formula  space group  system  method  remark  result  expt.
Li₃Ta₂NbCo₃Al₃  Imm2  -  HSE06  -  Voigt–Reuss–Hill shear modulus 113.9 GPa; aggregate Young's modulus Y (VRH) 278.6 GPa; mixing energy relative to LiTaCoAl and LiNbCoAl in the F4̄3m structure -0.285 meV/atom; Hill-averaged Poisson ratio 0.223; polycrystalline P-wave velocity 6.329 km/s; polycrystalline transverse sound velocity 3.777 km/s  -
Cs2RbFeF6  Fm-3m  -  HISS  -  calculated band gap E_g 6.47 eV  -
In2Al4Te5Se  Cm  -  MS-B86bl  -  electron band mass 0.32 mₑ  -
Ta-Nb-Ru compound Ta₅Nb₃Ru  Imm2  -  PET-OMat-S (machine-learned potential)  -  mean atomic volume 17.7 Å³ per atom  -
ZnP₂ (zinc phosphide)  Pna2₁  (100) surface plane, 13.8 Å film  HISS  -  calculated E_g^dir 2.703 eV  bulk ZnP2 (P43212): smallest direct gap = 2.46 eV (at an unstated temperature)
BaPt4B4  I4/m  (001) surface, 7.0 Å film  rev-vdW-DF2  doubtful: the cells may differ in a second way, such as a distortion that only some of them made, so their differences needn't come from the stated change  work function 4.03 eV  -
AlB2-type HfB₂  P6/mmm  substitutional W impurity at the Hf site (W(Hf)), 1 in 8  r2SCAN  -  a-axis length 3.121 Å; cell length c 3.451 Å; average distance from the impurity site to the 12 nearest atoms 2.479 Å; volume change per atom -1.808 %  -
KB₂TaO₆  Pmn2₁  substitutional P impurity at the O site (P(O)) (site 2 of 4), 1 in 24  PBEsol  -  total magnetic moment per cell 1 μ_B; maximum spin magnetic moment on a single atom 0.476 μ_B  -
gamma-TiAl  -  substitutional Si impurity at the Ti site (Si(Ti)), 1 in 16  r2SCAN+SOC  -  density of states within about 0.4 eV of the Fermi energy 0.725 states/eV per atom  -
Zr₂N (zirconium nitride)  I4₁/amd  -  PBEsol  -  mean atomic volume 16.0 Å³ per atom  -
BaCaSb (barium calcium antimonide)  P4/nmm  (100) surface plane, 12.3 Å film  HSE06  -  work function 2.69 eV  -
NaAuI₄O₁₂  P1  substitutional Mo impurity at the I site (Mo(I)) (site 2 of 4), 1 in 8  HSE06  -  energy of substitution -5.36 eV  -
Nb-Ni compound NbNi  P4/mmm  -  r2SCAN+rVV10  -  calculated band gap E_g 0.00 eV  -
Ti-Pd-Au compound TiPd₂Au₄  C2/m  (100) surface plane, 4.5 Å film  r2SCAN  -  density of states within about 0.2 eV of the Fermi energy 0.601 states/eV per atom  -
monoclinic MgWO₄  -  substitutional Zn impurity at the W site (Zn(W)), 1 in 4  OFR2  -  total magnetic moment per cell 4 μ_B; maximum spin magnetic moment on a single atom 0.754 μ_B  -
Sb₈Te₃  C2/m  -  rev-vdW-DF2  -  density of states within about 0.4 eV of the Fermi energy 0.199 states/eV per atom  -
Mn3Fe  P63/mmc  (0001) surface, 11.7 Å film  r2SCAN  -  work function 5.02 eV  -
Zr-Ir-Fe-Co compound Zr₄Ir₄Fe₃Co  P2/m  -  MACE-MPA-0 (machine-learned potential)  -  mean atomic volume 15.8 Å³ per atom  -
BaCaRu₃O₁₀ (barium calcium ruthenium oxide)  Cm  -  PBEsol  doubtful: the cell and its end members may not have kept one structure  mixing energy relative to Ba₂Ru₃O₁₀ and Ca₂Ru₃O₁₀ in the C2/m structure 8.365 meV/atom  -
Mg-Sc-Sn compound Mg₂ScSn₃  Cmmm  (100) surface plane, 6.7 Å film  LDA  doubtful  density of states within about 0.2 eV of the Fermi energy 0.658 states/eV per atom  -
Mg-Ga-Sn compound Mg₄GaSn  P4/mmm  -  SevenNet-l3i5 (machine-learned potential)  -  mean atomic volume 24.6 Å³ per atom  -
Sr₄Li₃AgTe₄F₄  I4̄2m  -  r2SCAN  -  mixing energy relative to SrLiTeF and SrAgTeF in the P4/nmm structure -3.748 meV/atom  -
Sr-Pt-Al compound SrPtAl₂  R3̄m  -  PBEsol  -  stiffness matrix element C13 19.00 GPa; stiffness matrix element C33 89.08 GPa; stiffness matrix element C44 21.10 GPa; Hill-averaged Poisson ratio 0.264; polycrystalline P-wave velocity 4.299 km/s; polycrystalline transverse sound velocity 2.436 km/s  -
W-Pt-Al compound WPt₁₂Al₃  P4/mmm  substitutional Ni impurity at the Al site (Ni(Al)) (site 1 of 2), 1 in 6  PBEsol  -  energy of substitution 3.01 eV  -
Nb-Au compound Nb₃Au₂  I4/mmm  substitutional W impurity at the Nb site (W(Nb)) (next to 2 Au and 12 Nb), 16.7% W  SG4  -  density of states within about 0.4 eV of the Fermi energy 0.600 states/eV per atom  -
Ir-Pt compound IrPt₈  I4/mmm  (110) surface plane, 11.7 Å film  HSE06  -  calculated band gap E_g 0.00 eV  -
Ag-Al compound AgAl₃  Pmmn  (100) surface plane, 4.4 Å film  PBEsol  -  surface formation energy 1.13 J/m^2  -
Zr-Ni-In compound ZrNi₄In  F4̄3m  -  LDA  -  density of states within about 0.4 eV of the Fermi energy 0.840 states/eV per atom  -
Zr2Cu2GeSiP2  P-4m2  neutral P-on-Cu antisite (site 2 of 2), 32-atom cell  PBEsol  -  density of states within about 0.4 eV of the Fermi energy 0.278 states/eV per atom  -
Tl₃CoCl₅ (thallium cobalt chloride)  I4/mcm  neutral Cl vacancy (V(Cl)) (4-fold site), 36-atom cell, from the pure elements  PET-OMat-S (machine-learned potential)  -  formation enthalpy 1.69 eV  -
V-Co compound VCo₃  R3̄m  (0001) surface plane, 19.9 Å film  r2SCAN+rVV10  doubtful  magnetic moment per atom 0.52 μB/atom  -
BiSbSeTe2  Cm  -  HSE06+D3(BJ)  -  calculated E_g^dir 0.470 eV; hole conductivity effective mass (directional harmonic mean) 0.151 mₑ  -